{"formula": "SiO2", "sg": "P6222", "xc": "SCAN", "calculated direct gap Eg,dir [eV]": 6.396, "experiment": "SiO2 (P42/mnm): optical gap 8.75 eV (single crystal, 290 K, optical absorption threshold)"}
{"formula": "In₃P₂As", "sg": "Imm2, #44", "xc": "GFN1-xTB (tight binding)", "Debye temperature ΘD from the average sound velocity [K]": 232.4}
{"formula": "Mg₂Al₅", "sg": "I4/mmm, #139", "case": "-1.2% axial strain in the [110] direction", "xc": "GGA-PBEsol", "volume [Å^3/atom]": 17.6}
{"formula": "MoSiC₂", "sg": "R3m, #160", "xc": "GGA-PBE", "volume [Å^3/atom]": 11.7}